DFT results

* ordered Hf₀.₂₅Ti₀.₅Zr₀.₂₅S₂ (P2/m), neutral V_S center (next to 2 Hf and 1 Ti), periodic cell with 24 atoms: PBE+D3(BJ) (remark: doubtful: the moment doesn't fit the electron count, so bands are partly filled on this k-mesh) net spin magnetisation per cell 1.102 Bohr magnetons, largest local magnetic moment (spin contribution) 0.308 Bohr magnetons
* C₅Ta₄Zr (R3̄m): DFT-PBEsol lattice constant a 3.170 angstrom, length of lattice vector c 38.86 angstrom
* zinc chloride (ZnCl₂) (I4̄2d), (110) surface plane, 10.3-Å-thick slab: HSE06@PBE CBM depth below vacuum 3.7 eV
* ordered In₀.₂₅Al₀.₇₅N (P3m1), neutral V_In center, 32-atom simulation cell, with respect to the elemental phases: DFT-r2SCAN (remark: doubtful) defect formation energy 5.4 eV
* Zn5Se2Te3 (Cm), neutral Zn vacancy (site 1 of 5), 30-atom cell, from the pure elements: DFT-PBEsol defect formation energy 2.5 eV
* neodymium hexaboride (NdB₆) (Pm3̄m), (110) surface plane, 8.7-Å-thick slab: DFT-r2SCAN electronic density of states near the Fermi level (within about 0.2 eV) 0.543 states/eV per atom, spin polarisation near the Fermi level 63.14 %, largest local magnetic moment (spin contribution) 3.388 Bohr magnetons
* Ge₃SiSn₂ (P3m1), (112̄0) surface plane, hydrogen-terminated film, 4.2 Å thick: PET-OMAD-S (machine-learned potential) γ (relative to bulk and molecular H₂) 0.294 J/m^2
* CdPbTe₂ (R3m), two-dimensional structure, 1L: r2SCAN+D3(BJ) formation energy -0.2 eV per atom
* ordered Co₂Hf₀.₅Zr₀.₅Si₂ (C2/m), (010) surface plane, 5.5-Å-thick slab: DFT-r2SCAN electronic density of states near the Fermi level (within about 0.2 eV) 0.926 states/eV per atom
* wurtzite aluminum nitride (P6₃mc), neutral V_N center, (0001)-oriented, in-plane biaxial strain of +2.4%, supercell size 48 atoms: DFT-PBEsol net spin magnetisation per cell 1 Bohr magnetons, largest local magnetic moment (spin contribution) 0.025 Bohr magnetons
* CGe₃ (P3m1): DFT-PBEsol bulk modulus B0 94 GPa
* Cd₃Na₂S₂Se₂ (Cmm2): DFT-PBEsol V/N 26 Å3/atom
* Be₂CaGe₂ (P4/nmm), (100) surface plane, 8.1-Å-thick slab: PBEsol+D3(BJ) (remark: doubtful: it includes the strain energy of another functional's geometry) E_surf 1.5 J/m^2
* Mg4ZnO5 (Immm): PBE+D4+U electron effective mass 0.33 mₑ
* manganese(II) sulfide (MnS) (Fm3̄m), (110) surface plane, 10.1-Å-thick slab: DFT (LDA) net magnetic moment μ 1.7 Bohr magnetons per atom
* stishovite (silica), N_O center, 1 of 16 replaced: HSE06@PBE calculated width of the largest electronic gap close to EF 4.417 eV, calculated HOMO-LUMO energy gap ΔEHL 2.747 eV, net spin magnetisation per cell 1 Bohr magnetons, largest local magnetic moment (spin contribution) 0.285 Bohr magnetons [experiment: undoped SiO2 (P42/mnm): optical gap 8.75 eV (single crystal, 290 K, optical absorption threshold)]
* magnesium niobate (MgNb₂O₆) (P4̄2₁m): DFT-PBEsol (remark: doubtful: it includes the strain energy of another functional's geometry) formation energy -2.8 eV per atom [experiment: MgNb2O6 (Pbcn): formation enthalpy -2576 kJ/mol (powder, DSC heat of reaction of MgO with Nb2O5)]
* In2Ga2SSe3 (Cm), sheet, 1 layer: PBE+D3(BJ) calculated minimum direct band gap 1.866 eV
* InGaZnO4 (R3m), neutral Zn-on-Ga antisite, 28-atom cell, from the pure elements: DFT (LDA) (remark: doubtful: it includes the strain energy of another functional's geometry) defect formation energy 2.5 eV
* ordered AlP₀.₅As₀.₅ (R3m): DFT-PBEsol calculated width of the largest electronic gap close to EF 1.298 eV, calculated HOMO-LUMO energy gap ΔEHL 1.298 eV
* BLaNNi (P4/nmm), (100) surface plane, 3.7-Å-thick slab: DFT-r2SCAN electronic density of states near the Fermi level (within about 0.2 eV) 0.519 states/eV per atom
* CoPd (Pmmn), (100) surface plane, 6.6-Å-thick slab: MEAM (force field) E_surf 2.0 J/m^2
* Ca₂LiMg (Fm3̄m), (110) surface plane, 5.6-Å-thick slab: DFT-PBE E_surf 0.5 J/m^2
* wurtzite indium nitride, (112̄0) surface plane, 3.5-Å-thick slab: RPBE CBM depth below vacuum 4.2 eV [experiment: InN (P63mc): electron affinity 5.8 eV]